GaAlSi2Se2 in P-3m1, temperature: 300 by Boltzmann equation in r²SCAN+D4 → average lattice thermal conductivity at 300 K from the Boltzmann transport equation with r2SCAN 19.22 W/(m·K), 300 K lattice thermal conductivity (LTC) in the lowest-κ direction from r2SCAN Boltzmann transport calculations 0.94 W/(m·K), lattice thermal conductivity anisotropy κ_max/κ_min at 300 K (dispersion-corrected r2SCAN) 30.2, mean fractional phonon linewidth ⟨Γ/ω⟩ at T = 300 K from vdW-corrected r²SCAN 0.5 %, off-diagonal share of the lattice thermal conductivity at 300 K from r2SCAN Boltzmann transport 0.33 %
hexagonal DyCdGa in #189 by r²SCAN → average volume per atom 21.8 Å³/atom
orthorhombic In5As3Se3 in #25 by AMSET without the carriers' screening of phonons (r²SCAN's bands fitted to HSE06's, with spin-orbit coupling) → μh (AMSET, 600 K) 7 cm2/V·s, AMSET-calculated p-type power factor maximized over carrier concentration at 600 K 7.3 μW/(cm K²), AMSET-predicted Seebeck coefficient α at nh = 10¹⁹ cm⁻³ and T = 600 K 436 μV K⁻¹, maximum p-type thermoelectric figure of merit at 600 K (assumed κL) 0.32, hole mobility μh at 600 K along the second-highest-mobility axis (AMSET) 3 cm2/V·s, 1/τ_POP (holes, pure crystal, 600 K) 211.1 per ps
MoPt3Sb12 in R-3 by HSE06 with spin-orbit coupling → bandgap calculated using HSE06 with SOC 0.00 eV, signed inversion gap at the HSE06 level (positive if normal, negative if inverted) -0.24 eV, topological gap (HSE06) 0.00 eV
cubic LiZrIrSn in #216 by r²SCAN+rVV10 with the gap of HSE06, with independent particles → highest principal refractive index n_max (1550 nm) 3.87
DyAlO3 in P63/mmc by r²SCAN (remark: 4f moments left out) → magnetization M 0.00 μ_B/atom
hexagonal Ti4CAs3 in #194, (10-11) facet by r²SCAN → surface energy 1.33 J/m^2
orthorhombic CsPb2I5 in #65 by r²SCAN+rVV10 (remark: without LO-TO splitting) → top zone-centre optical mode 111 cm-1
Na2CuSbTe4 in I-42m by r²SCAN+rVV10 → formation energy per atom -0.32 eV/atom
tetragonal BaSr2TiO5 in #130 by r²SCAN → formation energy per atom -3.22 eV/atom
monoclinic Lu2Ge2O7 in #12 by r²SCANh → magnetization M 0.00 μ_B/atom
double perovskite Ba2NiWO6 by r²SCAN+U → ω_max(Γ) without LO-TO splitting 814 cm-1, strength of the most intense infrared absorption line normalised to the summed strength of all lines 48 %, maximum IR mode intensity 4929 km/mol per formula unit, volume-normalized sum of all IR mode intensities 77.50 km/mol per Å³, frequency ω of the phonon with the highest infrared intensity 317 cm-1 [observed: highest zone-centre phonon 816 cm⁻¹ (powder, Raman)]